First-principles data

Calculations on B27-TiB with optB86b-vdW yield a cell parameter a of 6.092 Å, a lattice parameter b of 3.045 Å and a cell parameter along the c axis of 4.545 Å. Measurements on TiB (Pnma) find a = 6.14, c = 4.57 Å (polycrystal, Debye-Scherrer X-ray powder diffraction, on the paper's own axes).
Calculations on Cs3As [P63cm, hexagonal] with B3LYP yield a cell parameter a of 11.298 Å and a cell parameter along the c axis of 11.563 Å. As measured, it has a = 10.783, c = 11.147 Å (293 K, diffraction).
With revPBE+D3, we obtain for alpha-TiPt a cell parameter a of 4.543 Å, a lattice parameter b of 2.723 Å and a cell parameter along the c axis of 4.780 Å. In experiments on it, a = 4.592, b = 2.761, c = 4.838 Å (powder, on the paper's own axes).
With rVV10, we obtain for pyrite-type NiSe2 [Pa-3] a cell parameter a of 6.031 Å. Measurements on NiSe2 (Pa-3) find a = 5.96 Å (pyrite).
Calculations on Ba2ZnV2O8 [P21/c, monoclinic] with hybrid DFT (HSE06) yield a cell parameter a of 7.991 Å, a lattice parameter b of 16.242 Å, a cell parameter along the c axis of 6.156 Å and a lattice parameter β of 90.36 °.
Calculations on Ni2TiAl [Fm-3m, cubic] with BLYP yield a cell parameter a of 5.964 Å. Measurements on Ni2TiAl (Fm-3m) find a = 5.87 Å.
Calculations on B2 TiFe with PBE+D3 yield a cell parameter a of 2.919 Å. Measurements on it find a = 2.97 Å (A2, probably ordered as B2 type).
With vdW-DF3-opt2, we obtain for Ag a cell parameter a of 4.096 Å. As measured, it has a = 4.09 Å (fcc).
Calculations on Cr2(SO4)3 [R-3, rhombohedral] with BLYP yield a cell parameter a of 8.344 Å and a cell parameter along the c axis of 22.479 Å. As measured, it has a = 8.132, c = 21.943 Å (hexagonal).
With DFT (r2SCAN), we obtain for Ba3Sr2Ti5O15 [C2/m, monoclinic] a cell parameter a of 16.790 Å, a lattice parameter b of 5.602 Å, a cell parameter along the c axis of 6.861 Å and a lattice parameter β of 105.80 °.
Calculations on monoclinic Li2CO3 with DFT (r2SCAN) yield a cell parameter a of 8.311 Å, a lattice parameter b of 4.971 Å, a cell parameter along the c axis of 6.130 Å and a lattice parameter β of 114.10 °. In the lab, it shows a = 8.345, b = 4.975, c = 6.16 Å (4 K, neutron powder diffraction, on the paper's own axes).
Calculations on monoclinic MoO2 [P21/c] with PBE+D3 yield a cell parameter a of 5.550 Å, a lattice parameter b of 4.877 Å, a cell parameter along the c axis of 5.641 Å and a lattice parameter β of 120.17 °. Experiment gives MoO2 (P21/c) a = 4.86, c = 2.79 Å (distorted rutile, rutile-type subcell of distorted form, on the paper's own axes).
With DFT (r2SCAN), we obtain for CeNiC2 [Amm2] a cell parameter a of 3.870 Å, a lattice parameter b of 4.506 Å and a cell parameter along the c axis of 6.047 Å. As measured, CeNiC2 (Amm2) has a = 3.875, b = 4.548, c = 6.16 Å (orthorhombic CeNiC2-type, 300 K, Amm2 setting, powder XRD, on the paper's own axes).
Calculations on SmScO3 [Pnma] with PBE+D3 yield a cell parameter a of 5.773 Å, a lattice parameter b of 7.966 Å and a cell parameter along the c axis of 5.511 Å. As measured, it has a = 5.758, b = 7.975, c = 5.531 Å (diffraction, on the paper's own axes).
With DFT-LDA, we obtain for LiClO4 [Pnma, orthorhombic] a cell parameter a of 8.483 Å, a lattice parameter b of 6.544 Å and a cell parameter along the c axis of 4.715 Å. When it is measured, a = 8.657, b = 6.913, c = 4.832 Å (diffraction, on the paper's own axes).
With r2SCAN+D3, we obtain for B6P [R-3m, rhombohedral] a cell parameter a of 5.962 Å and a cell parameter along the c axis of 11.784 Å. Experimentally, it has a = 5.989, c = 11.859 Å (powder X-ray diffraction).